{"compound": "In2SbSe", "space_group": "No. 123", "method": "r2SCAN meta-GGA", "lattice parameter a [angstrom]": 4.232, "unit-cell edge length c [angstrom]": 5.921, "volumetric mass density [g/cm³]": 6.739, "mean nearest-neighbor separation [angstrom]": 2.960}
{"compound": "In4AlP4Sb", "space_group": "No. 44", "system": "uniaxial [010] strain of +1.5%", "method": "HSE06 hybrid DFT", "lattice parameter a [angstrom]": 4.196, "b-axis length [angstrom]": 4.261, "unit-cell edge length c [angstrom]": 29.46, "volumetric mass density [g/cm³]": 4.614, "mean nearest-neighbor separation [angstrom]": 2.546, "shortest bond length from P to its first coordination sphere [angstrom]": 2.429}
{"compound": "Mg2Cd3SeS4", "space_group": "No. 8", "method": "r2SCAN meta-GGA", "lattice parameter a [angstrom]": 13.72, "b-axis length [angstrom]": 4.139, "unit-cell edge length c [angstrom]": 10.10, "volumetric mass density [g/cm³]": 3.948, "mean nearest-neighbor separation [angstrom]": 2.499, "lattice parameter β (conventional cell) [°]": 119.6}
{"compound": "Sc3In2Al2N7", "space_group": "R-3m", "system": "-1% biaxial strain in the (0001) plane", "method": "HSE06 hybrid DFT", "lattice parameter a [angstrom]": 3.088, "unit-cell edge length c [angstrom]": 53.81, "volumetric mass density [g/cm³]": 5.791, "mean nearest-neighbor separation [angstrom]": 2.174, "shortest bond length from In to its first coordination sphere [angstrom]": 2.256, "longest In bond length in the first coordination shell [angstrom]": 2.282}
{"compound": "YBaCuFeO5", "space_group": "No. 99", "system": "uniaxial [001] strain of +1%", "observed": "unstrained YBaCuFeO5 (P4mm): a = 3.86, c = 7.64 Å", "method": "r2SCAN meta-GGA", "remark": "not the ground state", "lattice parameter a [angstrom]": 3.859, "unit-cell edge length c [angstrom]": 7.829, "volumetric mass density [g/cm³]": 6.061, "mean nearest-neighbor separation [angstrom]": 2.068, "shortest bond length from O to its first coordination sphere [angstrom]": 1.835, "longest O bond length in the first coordination shell [angstrom]": 1.998}
{"compound": "P2O3", "space_group": "Fdd2", "method": "DFT (PBEsol)", "remark": "doubtful", "lattice parameter a [angstrom]": 5.208, "unit-cell edge length c [angstrom]": 8.351}
{"compound": "Sr3SiCl2", "space_group": "No. 71", "method": "r2SCAN meta-GGA", "lattice parameter a [angstrom]": 4.558, "b-axis length [angstrom]": 6.163, "unit-cell edge length c [angstrom]": 13.39, "volumetric mass density [g/cm³]": 3.196, "mean nearest-neighbor separation [angstrom]": 3.070, "average distance from Sr to its 6 nearest neighbors [angstrom]": 3.158}
{"compound": "Ca2O2Cl3", "space_group": "No. 12", "method": "r2SCAN meta-GGA", "lattice parameter a [angstrom]": 12.40, "b-axis length [angstrom]": 4.038, "unit-cell edge length c [angstrom]": 6.179, "volumetric mass density [g/cm³]": 2.372, "mean nearest-neighbor separation [angstrom]": 2.239, "lattice parameter β (conventional cell) [°]": 98.70}
{"compound": "SrPtGe3", "space_group": "No. 107", "system": "at 5 GPa", "observed": "SrPtGe3 (I4mm) at ambient pressure: a = 4.486, c = 10.136 Å (X-ray powder diffraction)", "method": "r2SCAN meta-GGA", "lattice parameter a [angstrom]": 4.431, "unit-cell edge length c [angstrom]": 9.982, "volumetric mass density [g/cm³]": 8.484, "mean nearest-neighbor separation [angstrom]": 2.623}
{"compound": "SrHfV2O8", "space_group": "No. 12", "method": "HSE06 hybrid DFT", "lattice parameter a [angstrom]": 8.869, "b-axis length [angstrom]": 5.718, "unit-cell edge length c [angstrom]": 7.348, "volumetric mass density [g/cm³]": 4.420, "mean nearest-neighbor separation [angstrom]": 1.790, "lattice parameter β (conventional cell) [°]": 90.30}
{"compound": "ErHBr2", "space_group": "No. 194", "method": "rVV10", "lattice parameter a [angstrom]": 3.845, "unit-cell edge length c [angstrom]": 13.79, "volumetric mass density [g/cm³]": 6.172, "mean nearest-neighbor separation [angstrom]": 2.577}
{"compound": "Nb3Al5", "space_group": "No. 47", "method": "r2SCAN meta-GGA", "lattice parameter a [angstrom]": 3.868, "b-axis length [angstrom]": 4.037, "unit-cell edge length c [angstrom]": 8.324, "volumetric mass density [g/cm³]": 5.285, "mean nearest-neighbor separation [angstrom]": 2.759}
{"compound": "Sc2InAl3N6", "space_group": "P-3m1", "method": "r2SCAN meta-GGA", "lattice parameter a [angstrom]": 3.051, "unit-cell edge length c [angstrom]": 14.95, "volumetric mass density [g/cm³]": 5.093, "mean nearest-neighbor separation [angstrom]": 2.123, "shortest bond length from Sc to its first coordination sphere [angstrom]": 2.208, "longest Sc bond length in the first coordination shell [angstrom]": 2.209}
{"compound": "Mg3Y3Zn2Al", "space_group": "No. 189", "method": "r2SCAN meta-GGA", "lattice parameter a [angstrom]": 7.640, "unit-cell edge length c [angstrom]": 4.110, "volumetric mass density [g/cm³]": 3.976, "mean nearest-neighbor separation [angstrom]": 2.923}
{"compound": "CdHg5Se2Te4", "space_group": "No. 8", "system": "at 2 GPa", "method": "r2SCAN meta-GGA", "lattice parameter a [angstrom]": 14.89, "b-axis length [angstrom]": 4.502, "unit-cell edge length c [angstrom]": 12.65, "volumetric mass density [g/cm³]": 7.715, "mean nearest-neighbor separation [angstrom]": 2.707, "shortest bond length from Se to its first coordination sphere [angstrom]": 2.631}
{"compound": "SrPtAs", "space_group": "No. 194", "observed": "a = 4.244, c = 8.989 Å (powder X-ray diffraction)", "method": "r2SCAN meta-GGA", "lattice parameter a [angstrom]": 4.261, "unit-cell edge length c [angstrom]": 9.048, "volumetric mass density [g/cm³]": 8.348, "mean nearest-neighbor separation [angstrom]": 2.754, "shortest Pt nearest-neighbor distance [angstrom]": 2.460}
{"compound": "HfMoSi2C4", "space_group": "No. 156", "system": "+2% isotropic strain within the (0001) plane", "method": "r2SCAN meta-GGA", "lattice parameter a [angstrom]": 3.288, "unit-cell edge length c [angstrom]": 10.84, "volumetric mass density [g/cm³]": 6.192, "mean nearest-neighbor separation [angstrom]": 1.950, "shortest bond length from Si to its first coordination sphere [angstrom]": 1.837, "longest Si bond length in the first coordination shell [angstrom]": 1.993}
{"compound": "La3FeBi", "space_group": "No. 160", "system": "+2% isotropic strain within the (0001) plane", "method": "r2SCAN meta-GGA", "lattice parameter a [angstrom]": 7.576, "unit-cell edge length c [angstrom]": 9.106, "volumetric mass density [g/cm³]": 7.500, "mean nearest-neighbor separation [angstrom]": 2.739, "shortest bond length from Bi to its first coordination sphere [angstrom]": 3.723, "strain perpendicular to the (0001) plane [%]": -1.141}
{"compound": "TiPt2SSe5", "space_group": "No. 156", "method": "r2SCAN+D3(BJ)", "lattice parameter a [angstrom]": 3.637, "unit-cell edge length c [angstrom]": 16.68, "volumetric mass density [g/cm³]": 7.514, "mean nearest-neighbor separation [angstrom]": 2.501}
{"compound": "delafossite PdCoO2", "space_group": "No. 166", "system": "at 10 GPa", "observed": "PdCoO2 (3R delafossite, R-3m) at ambient pressure: a = 2.83, c = 17.73 Å (300 K)", "method": "r2SCAN meta-GGA", "lattice parameter a [angstrom]": 2.778, "unit-cell edge length c [angstrom]": 17.63, "volumetric mass density [g/cm³]": 8.344, "mean nearest-neighbor separation [angstrom]": 1.897, "shortest bond length from O to its first coordination sphere [angstrom]": 1.870, "longest O bond length in the first coordination shell [angstrom]": 1.976}
{"compound": "tetradymite-type Sb2SeTe2", "system": "at 2 GPa", "observed": "Sb2SeTe2 (rhombohedral tetradymite, R-3m) at ambient pressure: a = 4.178, c = 29.896 Å (300 K, hexagonal setting, powder XRD)", "method": "r2SCAN+D3(BJ)", "lattice parameter a [angstrom]": 4.152, "unit-cell edge length c [angstrom]": 29.42, "volumetric mass density [g/cm³]": 6.551, "mean nearest-neighbor separation [angstrom]": 2.960, "shortest bond length from Sb to its first coordination sphere [angstrom]": 2.956, "longest Sb bond length in the first coordination shell [angstrom]": 2.976}
{"compound": "Ta3Ir5", "space_group": "No. 38", "system": "at 6 GPa", "method": "r2SCAN meta-GGA", "lattice parameter a [angstrom]": 4.509, "b-axis length [angstrom]": 5.574, "unit-cell edge length c [angstrom]": 9.608, "volumetric mass density [g/cm³]": 20.68, "mean nearest-neighbor separation [angstrom]": 2.704, "shortest bond length from Ir to its first coordination sphere [angstrom]": 2.693}
{"compound": "CsTiO6Cl", "space_group": "P312", "system": "+2.4% biaxial strain in the (0001) plane", "method": "r2SCAN meta-GGA", "lattice parameter a [angstrom]": 5.015, "unit-cell edge length c [angstrom]": 6.609, "volumetric mass density [g/cm³]": 3.601, "mean nearest-neighbor separation [angstrom]": 1.872, "shortest bond length from Cl to its first coordination sphere [angstrom]": 1.689, "longest Cl bond length in the first coordination shell [angstrom]": 1.689}
{"compound": "Ga9NAs8", "space_group": "No. 157", "method": "r2SCAN meta-GGA", "lattice parameter a [angstrom]": 6.780, "unit-cell edge length c [angstrom]": 9.589, "volumetric mass density [g/cm³]": 5.397, "mean nearest-neighbor separation [angstrom]": 2.305, "shortest bond length from N to its first coordination sphere [angstrom]": 2.052, "longest N bond length in the first coordination shell [angstrom]": 2.055}
{"compound": "BaLuO6Br", "space_group": "No. 149", "method": "r2SCAN meta-GGA", "lattice parameter a [angstrom]": 5.422, "unit-cell edge length c [angstrom]": 5.543, "volumetric mass density [g/cm³]": 5.745, "mean nearest-neighbor separation [angstrom]": 1.942, "shortest bond length from O to its first coordination sphere [angstrom]": 1.798, "longest O bond length in the first coordination shell [angstrom]": 1.798}
{"compound": "Hf2Zr2CN", "space_group": "No. 65", "method": "r2SCAN meta-GGA", "lattice parameter a [angstrom]": 7.582, "b-axis length [angstrom]": 7.711, "unit-cell edge length c [angstrom]": 3.329, "volumetric mass density [g/cm³]": 9.649, "mean nearest-neighbor separation [angstrom]": 2.261}
{"compound": "Sc3InN4", "space_group": "P4/mmm", "system": "+1% uniaxial strain along [001]", "method": "r2SCAN meta-GGA", "lattice parameter a [angstrom]": 3.206, "unit-cell edge length c [angstrom]": 9.230, "volumetric mass density [g/cm³]": 5.352, "mean nearest-neighbor separation [angstrom]": 2.255, "shortest bond length from Sc to its first coordination sphere [angstrom]": 2.234, "longest Sc bond length in the first coordination shell [angstrom]": 2.343}
{"compound": "ordered PbSe0.25Te0.75", "space_group": "No. 123", "system": "-3% isotropic strain within the (110) plane", "method": "HSE06 hybrid DFT", "lattice parameter a [angstrom]": 4.494, "unit-cell edge length c [angstrom]": 12.50, "volumetric mass density [g/cm³]": 8.498, "mean nearest-neighbor separation [angstrom]": 3.085, "shortest bond length from Pb to its first coordination sphere [angstrom]": 3.026, "longest Pb bond length in the first coordination shell [angstrom]": 3.232}
{"compound": "ScIn2AlN4", "space_group": "No. 65", "system": "uniaxial [001] strain of -1%", "method": "r2SCAN meta-GGA", "lattice parameter a [angstrom]": 6.354, "b-axis length [angstrom]": 9.005, "unit-cell edge length c [angstrom]": 3.160, "volumetric mass density [g/cm³]": 6.569, "mean nearest-neighbor separation [angstrom]": 2.189, "shortest bond length from N to its first coordination sphere [angstrom]": 2.116}
{"compound": "Ra2LaSbO6", "space_group": "No. 148", "system": "uniaxial [11-20] strain of -0.75%", "method": "DFT (PBEsol)", "lattice parameter a [angstrom]": 6.148, "unit-cell edge length c [angstrom]": 15.07, "volumetric mass density [g/cm³]": 8.207, "mean nearest-neighbor separation [angstrom]": 2.226, "shortest bond length from Ra to its first coordination sphere [angstrom]": 2.936, "longest Ra bond length in the first coordination shell [angstrom]": 3.221}
{"compound": "Ba2Te2SeS", "space_group": "No. 1", "system": "-1.2% isotropic strain within the (001) plane", "method": "HSE06 hybrid DFT", "lattice parameter a [angstrom]": 5.128, "b-axis length [angstrom]": 5.595, "unit-cell edge length c [angstrom]": 8.893, "volumetric mass density [g/cm³]": 4.866, "mean nearest-neighbor separation [angstrom]": 2.786, "shortest bond length from Ba to its first coordination sphere [angstrom]": 3.279}
{"compound": "Pd4S", "space_group": "No. 114", "system": "uniaxial [110] strain of -1%", "observed": "unstrained Pd4S (P-421c): density 10.27 g/cm³ (single crystal, 298 K); unstrained Pd4S (tetragonal, Pd4Se type, P-421c): a = 5.115, c = 5.59 Å", "method": "r2SCAN meta-GGA", "lattice parameter a [angstrom]": 5.133, "unit-cell edge length c [angstrom]": 5.643, "volumetric mass density [g/cm³]": 10.23, "mean nearest-neighbor separation [angstrom]": 2.337, "shortest bond length from Pd to its first coordination sphere [angstrom]": 2.330, "longest Pd bond length in the first coordination shell [angstrom]": 2.502}